How well do first-principles methods describe Ag2Nb(S2)(P2S6) (Pnma)?

### Volume
| source | value | notes |
|---|---|---|
| PBE | 22.28 Å³/atom | calculated |
| r2SCANh | 21.58 Å³/atom | calculated |
| r2SCAN0 | 21.54 Å³/atom | calculated |
| rev-vdW-DF2 | 21.11 Å³/atom | calculated |
| r2SCAN+rVV10 | 21 Å³/atom | calculated |
| PBE+D3 | 20.56 Å³/atom | calculated |
| vdW-DF3-opt2 | 20.91 Å³/atom | calculated |
| PBE0 | 21.91 Å³/atom | calculated |
| HSE06 | 21.96 Å³/atom | calculated |
| r2SCAN-L | 21.69 Å³/atom | calculated |
| r2SCAN+D3 | 20.91 Å³/atom | calculated |
| r²SCAN | 21.61 Å³/atom | calculated |
| BEEF-vdW | 22.69 Å³/atom | calculated |
| PBEsol | 20.65 Å³/atom | calculated |
| measured | 20.92 Å³/atom | diffraction |